Computed values

Within M06-HF, calcium cadmium antimonide (CaCd2Sb2) in P-3m1 (at 6 GPa) is found to have a calculated Eg (direct) of 5.731 eV.
Within HISS+SOC, 2H-tungsten diselenide is found to have a calculated Eg (direct) of 1.718 eV. Experimentally, it has a smallest direct gap of 1.71 eV (2H, 77 K, A exciton transition energy, exciton binding not added).
Within DFT (LDA), CdCl2-type magnesium chloride (+1.8% shear, axes [1-100] and [11-20]) is found to have a calculated Eg (direct) of 5.252 eV. Measurements on unstrained MgCl2 (R-3m) find a band gap of 9.2 eV.
Within vdW-DF-C09, Zr3S2Se4 in R3 (uniaxially strained by -1% along [0001]) is found to have a calculated Eg (direct) of 1.096 eV.
Sr2SSe in R-3m was studied in DFT-PBEsol, where its calculated Eg (direct) equals 2.616 eV.
sodium carbide in P-62m was studied in DD-PBE0, where its calculated Eg (direct) equals 6.243 eV.
Sr4Se2BrCl3 in Cm was studied in DD-r2SCANH, where its calculated Eg (direct) equals 5.745 eV.
Within HISS, cadmium magnesium oxide (CdMg3O4) in R3m is found to have a calculated Eg (direct) of 3.383 eV.
Within DFT-PBEsol, GeO in P213 is found to have a calculated Eg (direct) of 2.607 eV.
sodium yttrium oxide in P6_3/mmc was studied in DSH, where its calculated Eg (direct) equals 7.351 eV.
rhombohedral Ca3SiO5 in R3m (+1% uniaxial strain along [0001], other dimensions held) was studied in DFT-PBEsol, where its calculated Eg (direct) equals 3.296 eV.
Within HISS, orthorhombic MgSiN2 in Pna21 is found to have a calculated Eg (direct) of 6.954 eV. Measurements on MgSiN2 (Pna21) find a smallest direct gap of 6.35 eV (film, optical transmittance).
Within GW (G0W0 from r2SCAN), Mg2AsN3 in Cmc2_1 is found to have a calculated Eg (direct) of 4.709 eV.
tetragonal TlInTe2 in I4/mcm was studied in DFT-r2SCAN, where its calculated Eg (direct) equals 1.084 eV.
Within sX-LDA, MgCN2 in R-3m (-2.4% uniaxial strain along [11-20]) is found to have a calculated Eg (direct) of 5.195 eV.
AgLuSSe in R-3m was studied in rev-vdW-DF2, where its calculated Eg (direct) equals 1.410 eV.